compound	space group	case	measured	functional	remark	result
monoclinic Pb2Sn8Se5Te5	#8	-0.8% isotropic strain within the (001) plane	-	DFT (PBEsol)	-	elastic strain energy 0.938 meV atom⁻¹; average in-plane normal stress (+ tensile, − compressive) -0.653 GPa
tetragonal HfZr3S8	#121	-	-	DFT (PBEsol)	-	ρ_calc 4.885 g cm⁻³; mean nearest-neighbor separation 2.502 Å; a 6.171 Å; c 12.65 Å; mean S-site bond distance (CN = 2) 2.533 Å
rhombohedral Pt3NiSe4	#160	-	-	DFT (PBE)	doubtful: it includes the strain energy of another functional's geometry	formation energy per atom -0.14 eV per atom
IrNi7Ge2Si6	Pm	-	-	MACE-MPA-0 (machine-learned potential)	-	lowest zone-center optical phonon frequency (negative if imaginary) 81.18 cm⁻¹
orthorhombic EuZnSiSe4	#40	-0.5% isotropic strain within the (010) plane	-	DFT-LDA	-	calculated E_gap 0.00 eV
rhombohedral GaB4N5	#160	-	-	GFN1-xTB (tight binding)	-	bulk modulus K 291 GPa
Sr2TiNbO6	P4/mmm	-2% biaxial strain in the (001) plane	-	DFT (PBE)	-	a 3.926 Å; c 8.101 Å; ρ_calc 5.478 g cm⁻³; mean nearest-neighbor separation 2.127 Å; shortest Ti nearest-neighbour distance 1.963 Å; longest center-to-vertex distance in the Ti coordination polyhedron 2.015 Å
nickeline (NiAs)	-	-	volume = 14.07 Å³/atom (diffraction)	r2SCAN meta-GGA	-	volume 14.1 Å³/atom
SbAsSeTe2	-	sheet	-	HSE06 hybrid DFT	doubtful	valence band maximum below the vacuum level 4.99 eV
orthorhombic Ta2Se5	#65	-	-	SevenNet-l3i5 (machine-learned potential)	-	formation energy per atom -0.43 eV per atom
cubic TiGeO4	#216	-	-	DFT (PBEsol)	-	calculated E_gap 4.25 eV
TiNbN2	P4/mmm	-1.6% biaxial strain in the (001) plane	-	r2SCAN+rVV10	-	DOS near EF (about ±0.2 eV) 0.431 states/eV per atom; average Fermi velocity 8.109 10⁵ m/s
B2 TiCo	Pm-3m	-	-	DFT (PBE)	-	spin polarization P close to the Fermi level 41.93 %; relative total energy (P-6m2 phase taken as zero) -371.7 meV atom⁻¹
2H-SiGe	-	-	-	r2SCAN meta-GGA	-	formation energy per atom 0.04 eV per atom
hexagonal NbW4MoC6	#187	-	-	r2SCAN meta-GGA	-	DOS near EF (about ±0.4 eV) 0.257 states/eV per atom
hexagonal TiAl	#187	at 12 GPa	-	RPBE	-	volume 15.5 Å³/atom
tetragonal ZnCuO2	#123	-	-	DFT (PBE)	without LO-TO splitting	top zone-centre optical mode 663 cm⁻¹
hexagonal Zr4Al3C6	#194	+3% [0001] uniaxial strain	-	DFT (PBEsol)	-	DOS near EF (about ±0.4 eV) 0.103 states/eV per atom; elastic strain energy 10.99 meV atom⁻¹; uniaxial stress (+ tensile, − compressive) 9.728 GPa
ZrMoGeSi3	Amm2	on the lattice of WMoGeSi3	-	DFT (PBEsol)	-	mean nearest-neighbor separation 2.608 Å; mean Zr-site bond distance (CN = 10) 2.641 Å
hexagonal RbNiCl3	#194	-3% (0001) biaxial strain, out-of-plane dimension fixed	-	DFT (PBEsol)	-	mean nearest-neighbor separation 2.552 Å; shortest Ni nearest-neighbour distance 2.356 Å; longest center-to-vertex distance in the Ni coordination polyhedron 2.356 Å
TaSbSe5	I4mm	-	-	MACE-MPA-0 (machine-learned potential)	without LO-TO splitting	top zone-centre optical mode 253 cm⁻¹
AuCuCo2As2	P-4m2	-	-	DFT (PBE)	-	formation energy per atom 0.15 eV per atom
monoclinic Sn3GeSi2N8	#6	-2% [001] uniaxial strain	-	DFT (PBE)	-	a 8.265 Å; unit-cell edge length b 3.209 Å; c 8.176 Å; ρ_calc 5.154 g cm⁻³; mean nearest-neighbor separation 1.852 Å; shortest Ge nearest-neighbour distance 1.826 Å
CaCO3	Ama2	at 10 GPa	CaCO3 (Pnma) at ambient pressure: highest zone-centre phonon = 1575 cm⁻¹ (298 K, Raman spectroscopy)	DFT (PBE)	without LO-TO splitting	top zone-centre optical mode 1583 cm⁻¹